Ca<sub>2</sub>ScNbO<sub>6</sub> in #225 by DD-PBE0 → computed lowest direct bandgap 4.618 eV
ordered Ba<sub>0.5</sub>Sr<sub>0.5</sub>ZrO<sub>3</sub> in #25 by PBEsol → incompressibility 155 GPa
Ba<sub>6</sub>FeCoC<sub>8</sub> in #2 by BEEF-vdW (remark: doubtful: it includes the strain energy of another functional's geometry) → formation energy from the elements -0.05 eV atom⁻¹
CuCdZn<sub>5</sub>O<sub>7</sub> in #160 by MACE-MPA-0 (machine-learned potential) → incompressibility 119 GPa
Sb<sub>2</sub>STe<sub>2</sub> in #10, +2% axial strain along [010] at fixed cross-section by r²SCAN+rVV10 → photon energy at which the absorption coefficient reaches 10 μm⁻¹ 0.960 eV, R(589 nm) 62.60 %, index of refraction at 589 nm 5.141, k at 589 nm 4.156, index of refraction at 193 nm 0.991, k at 193 nm 1.427
Cu<sub>3</sub>AsS<sub>4</sub> in #215, +2% (111) biaxial strain by BEEF-vdW → volume per atom 19.7 A^3/atom; vs experimental value: unstrained Cu3AsS4 (Pmn21): volume = 18.37 Å³/atom (diffraction)
ordered Sn<sub>0.25</sub>Si<sub>0.25</sub>Ge<sub>0.5</sub> in #25 by SCAN (remark: doubtful: it includes the strain energy of another functional's geometry) → formation energy from the elements 0.10 eV atom⁻¹
Mg<sub>3</sub>MnN<sub>2</sub>O in #123 by rVV10 → magnetic moment per atom 0.39 μB/atom